{"formula": "TiKF₃", "sg": "Pnma", "xc": "r2SCAN+U", "calculated energy band gap [eV]": 1.76}
{"formula": "TlTe", "sg": "I4/mcm", "xc": "r2SCAN+rVV10", "net magnetic moment μ [μ_B/atom]": 0.00}
{"formula": "Ag₅RbS₃", "sg": "P4/nbm", "xc": "r2SCAN+rVV10", "average volume per atom [Å³ per atom]": 20.5, "expt.": "Ag5RbS3 (P-6): volume 23.11 Å³/atom (diffraction)"}
{"formula": "LiSbS₂", "sg": "Pnma", "case": "gap: HSE06, wavelength: 589, thickness: 500", "xc": "r2SCAN+D4", "calculated Kane energy parameter of the lowest vertical band-to-band transition [eV]": 0.23}
{"formula": "MnNaO₄", "sg": "P3₁21", "xc": "PBE", "calculated energy band gap [eV]": 2.29}
{"formula": "CaSiN₂", "sg": "Ima2", "xc": "r2SCANh", "net magnetic moment μ [μ_B/atom]": 0.00}
{"formula": "NaBiTe2", "sg": "R-3m", "xc": "PBE", "net magnetic moment μ [μ_B/atom]": 0.00}
{"formula": "ZrSi2N4", "sg": "Imma", "xc": "PBE", "enthalpy of formation [eV/atom]": -0.76}
{"formula": "Ag₂CsPS₄", "sg": "C2", "xc": "HSE06", "calculated energy band gap [eV]": 2.74}
{"formula": "Au₂NbMg", "sg": "Fm3̄m", "xc": "r2SCAN", "density [g/cm3]": 12.00, "E_hull (compound itself excluded from the hull) [meV per atom]": 192, "E_coh [eV/atom]": 3.96, "electronic density of states at the Fermi level N(EF) [per eV per atom]": 0.64}
{"formula": "Co₂Mn₂C", "sg": "P4/mmm", "xc": "PBE", "density [g/cm3]": 7.45, "E_hull (compound itself excluded from the hull) [meV per atom]": 112, "E_coh [eV/atom]": 5.07, "electronic density of states at the Fermi level N(EF) [per eV per atom]": 1.03}
{"formula": "Li2Sr3Zn2P4", "sg": "P-3m1", "xc": "r2SCANh", "calculated direct gap Eg^dir [eV]": 1.32, "density [g/cm3]": 3.76, "E_hull (compound itself excluded from the hull) [meV per atom]": 20}
{"formula": "IrCsO₄", "sg": "C2/c", "xc": "r2SCAN", "average volume per atom [Å³ per atom]": 20.0}
{"formula": "OsTeSe", "sg": "Pmn2₁", "xc": "HSE06", "calculated energy band gap [eV]": 1.26}
{"formula": "ScLiO₂", "sg": "I4₁/amd", "xc": "r2SCAN", "density [g/cm3]": 3.42, "E_hull (compound itself excluded from the hull) [meV per atom]": -79}
{"formula": "YbBrF", "sg": "P4/nmm", "xc": "r2SCAN+D4", "enthalpy of formation [eV/atom]": -3.18}